Simulation summary

| Crystal | Space group | Case | observed | Theory | Remark | Result |
|---|---|---|---|---|---|---|
| Mo4Se3Te5 | Pm | -2% biaxial strain in the (001) plane | - | rev-vdW-DF2 | doubtful | electron band mass 0.46 m_e |
| ordered W₀.₇₅Mo₀.₂₅S₂ | P6̄m2 | - | W0.75Mo0.25S2 (alloy, P63/mmc): band gap 2.27 eV (1 layer, 300 K, scanning tunnelling spectroscopy) | DFT (PBE) | - | computed VBM–CBM gap 0.84 eV |
| ordered SrHf₀.₅Ti₀.₅O₃ | Pmm2 | - | - | SCAN | - | electron band mass 1.56 m_e |
| rubidium hexafluorozirconate | P3̄m1 | - | a = 6.16, c = 4.82 Å (diffraction) | DFT (PBE) | - | density 3.746 g cm⁻³; average nearest-neighbor distance 2.240 Å; a 6.250 Å; c lattice constant 4.929 Å; Zr-site bond length averaged over the 6 nearest neighbours 2.032 Å |
| Si2CO6 | C222 | at 5 GPa | - | HSE06@PBE | - | computed VBM–CBM gap 8.00 eV |
| YSc₂In₂N₅ | Amm2 | - | - | r2SCAN meta-GGA | doubtful | hole effective mass (harmonic mean over directions) 0.383 m_e |
| Co₃Ni₄Sn₄ | P3m1 | - | - | SevenNet-0 (machine-learned potential) | - | formation enthalpy -0.10 eV/atom |
| InAlO₃ | R3c | in the unit cell of GaAlO₃ | - | DFT (PBE) | - | computed VBM–CBM gap 2.83 eV |